Calculated properties

Task: estimate the DFT-HSE06 result for Li2CdGeSe4 (space group Pmn21).
Answer: calculated band gap 2.48 eV
In experiments on Li2CdGeSe4 (orthorhombic), the band gap is 2.5 eV.

Task: estimate the r2SCAN+D4 result for ThNF (thorium nitride fluoride) (space group P3̄m1).
Answer: magnetic moment 0.00 μB/atom

Task: estimate the r2SCAN+D4 result for AlSbI₅ (space group C2) (nonmagnetic calculation).
Answer: formation energy -0.55 eV/atom

Task: estimate the DFT-r2SCAN result for RhIr₃B (space group P3m1).
Answer: root-mean-square Fermi velocity 5.40 10⁵ m/s

Task: estimate the DFT-r2SCAN result for Zr4InC2S (space group P-6m2).
Answer: density 6.56 g/cm³, energy above competing phases -4 meV/atom, cohesive energy 6.61 eV/atom and states at Fermi level 0.21 per eV per atom

Task: estimate the DFT-r2SCAN result for Fe2CuGe (space group P4/mmm).
Answer: spin polarisation of the current 0.0 %, lowest plasma frequency of any direction 3.55 eV, highest plasma frequency of any direction 4.29 eV, resistivity times mean free path 13.3 10⁻¹⁶ Ω m², resistivity times mean free path, along the best axis 10.9 10⁻¹⁶ Ω m² and resistivity times mean free path, along the worst axis 15.0 10⁻¹⁶ Ω m²

Q: What does r2SCAN+rVV10 give for K₂HgSe₂ (space group Pbam) (remark: without LO-TO splitting)?
A: The highest zone-center phonon is 254 cm-1.

Task: estimate the r2SCAN+rVV10 result for RbW4S8 (space group P-1).
Answer: ratio of the highest to the middle plasma frequency 6.9

Q: What does DFT-r2SCAN give for Pt2Cu2BeSi (space group P4/mmm)?
A: The magnetic moment is 0.00 μB/atom.

Task: estimate the r2SCAN+rVV10 result for Cs₂K₂BeP₂ (space group R3̄m).
Answer: magnetic moment 0.00 μB/atom

Task: estimate the DFT-r2SCAN result for SnSO₄ (stannous sulfate) (space group P2₁/m).
Answer: electronic permittivity 3.34

Task: estimate the anisotropic Eliashberg theory in PBEsol result for Cu₂Be (space group I4/mmm).
Answer: superconducting temperature by anisotropic Eliashberg theory 0.0 K

Q: What does r2SCAN+rVV10 with independent particles and r2SCAN+rVV10's gap, where absorption reaches 1 per μm give for Nb₂SeSI₂ (space group Imm2)?
A: The photon energy at which absorption reaches 1 per μm is 0.50 eV.

Task: estimate the DFT-r2SCAN result for Tl₃SI (space group P4mm).
Answer: formation energy -0.41 eV/atom

Q: What does r2SCAN+D4 give for rhombohedral BiI3 (space group R-3)?
A: The formation energy is -0.53 eV/atom.
Experiment gives it a formation enthalpy of -150 kJ/mol, or -0.389 eV/atom (298 K).

Q: What does DFT-r2SCAN give for 2H-tungsten diselenide?
A: The hole mass in the heaviest direction is 1.01 mₑ, the holes' distance to the next band at their edge is 1.07 eV, the electrons' least distance to the next band, among the states near their edge is 0.65 eV, the holes' least distance to the next band, among the states near their edge is 0.37 eV and the mean hole mass within the layers in r2SCAN is 0.77 mₑ.
When WSe2 (1H monolayer, P63/mmc) is measured, the hole mass is 0.4 m_e (monolayer, doped, scanning SET compressibility).

Task: estimate the strained cells' levels (r2SCAN, without spin-orbit coupling) result for rock-salt ZnO (space group Fm-3m) (temperature: 300, bands: hse06, carriers: electrons, doping: 19).
Answer: electrons' deformation potential 6.9 eV

Q: What does r2SCAN+rVV10 give for KBiF₆ (potassium hexafluorobismuthate) (space group Pmn2₁)?
A: The density is 4.36 g/cm³ and the cohesive energy is 3.50 eV/atom.

Task: estimate the DFT-r2SCAN result for trirutile-type magnesium tantalate.
Answer: electronic permittivity 4.69, lowest optical vibration 25 cm⁻¹ and highest vibration at Γ, with the longitudinal shift 891 cm⁻¹

Q: What does r2SCAN+D4 give for WMo2Se6 (space group P-6m2)?
A: The volume is 22.7 Å³/atom.

Task: estimate the DFT-PBEsol result for Sc₂Ti₂NbC₂N₃ (space group R3̄m).
Answer: logarithmic mean energy of the phonons that couple 41.2 meV, London penetration depth without defects 61 nm, coherence length without defects 222 nm, spread of the superconducting gap over the Fermi surface 37 % and product of λ and the phonons' mean square energy 1213 meV²

Q: What does r2SCAN+rVV10 give for KVBr6 (space group C2/c)?
A: The lowest optical vibration is 21 cm⁻¹, the highest vibration at Γ, with the longitudinal shift is 280 cm⁻¹ and the frequency of K in step with its own copies is 73 cm⁻¹.

Task: estimate the DD-r2SCANH with spin-orbit coupling result for CaAl₂Se₄ (space group Cccm).
Answer: calculated band gap 4.58 eV

Task: estimate the r2SCAN+rVV10 result for Tl₃MoO₄(HSeO₃)·2H₂O (space group P1).
Answer: volume 15.2 Å³/atom